{"compound": "In₃Te₄", "space_group": "R3̄m, No. 166", "system": "under biaxial strain of +1% in the (0001) plane", "method": "SCAN+rVV10", "density of states N(E) averaged over approximately EF ± 0.2 eV [states/eV per atom]": 0.214, "energy relative to the unstrained structure [meV/atom]": 1.383, "⟨σ∥⟩ (tension positive) [GPa]": 0.827}
{"compound": "NaNO3", "space_group": "R32", "method": "vdW-DF-cx", "formation energy [eV/atom]": -1.22, "observed": "NaNO3 (R-3c): formation enthalpy -467.85 kJ/mol (298 K)"}
{"compound": "Nb2Co3Ni3", "space_group": "C222", "method": "LDA", "density of states N(E) averaged over approximately EF ± 0.4 eV [states/eV per atom]": 1.098, "degree of spin polarisation around EF [%]": -17.88, "highest spin magnetic moment among all atomic sites [μB]": 0.621, "mixing energy relative to NbCo₃ and NbNi₃ in the I4/mmm structure [meV/atom]": 17.41}
{"compound": "CaNi₄O₈", "space_group": "R3̄m, No. 166", "system": "under biaxial strain of +1% in the (0001) plane", "method": "r2SCAN", "net spin moment [μB per atom]": 0.15}
{"compound": "Cd₄S₆SeZn₃", "space_group": "R3m, No. 160", "system": "under biaxial strain of +1% in the (0001) plane", "method": "Stillinger-Weber (force field)", "remark": "without LO-TO splitting", "ω_max(Γ) [1/cm]": 443}
{"compound": "CdMgS₂", "space_group": "P4/mmm, No. 123", "method": "r2SCAN", "atomic volume [Å³ per atom]": 19.1}
{"compound": "Cs₂I₂K₂O", "space_group": "I4/mmm, No. 139", "method": "HSE06", "calculated band-gap energy [eV]": 2.66}
{"compound": "CuRu₃", "space_group": "Pmmm, No. 47", "method": "r2SCAN+SOC", "atomic volume [Å³ per atom]": 13.1}
{"compound": "Au₆GeRb₂Si", "space_group": "R3m, No. 160", "method": "optB88-vdW", "formation energy [eV/atom]": -0.21}
{"compound": "As₄Ga₂SiZn", "space_group": "I4̄2m, No. 121", "system": "(100)-plane biaxial strain: +2%, cell clamped out of plane", "method": "PET-OMAD-S (machine-learned potential)", "energy relative to the unstrained structure [meV/atom]": 8.076, "⟨σ∥⟩ (tension positive) [GPa]": 2.806}
{"compound": "sodium ozonide", "space_group": "Imm2, No. 44", "method": "PBEsol", "atomic volume [Å³ per atom]": 12.7, "observed": "volume 13.33 Å³/atom (diffraction)"}
{"compound": "lime (calcia)", "system": "shear strain of +3.6% between the [110] and [001] directions", "method": "r2SCAN+D4", "lowest q = 0 optical phonon frequency ν_opt (minus sign if imaginary) [1/cm]": 284.8, "mean clamped-ion dielectric constant": 3.529, "static refractive index n(0) averaged over directions": 1.879, "observed": "unstrained CaO (Fm-3m): refractive index 1.83 (at 589.3 nm, 293 K); unstrained CaO (rock-salt, Fm-3m): electronic permittivity 3.3"}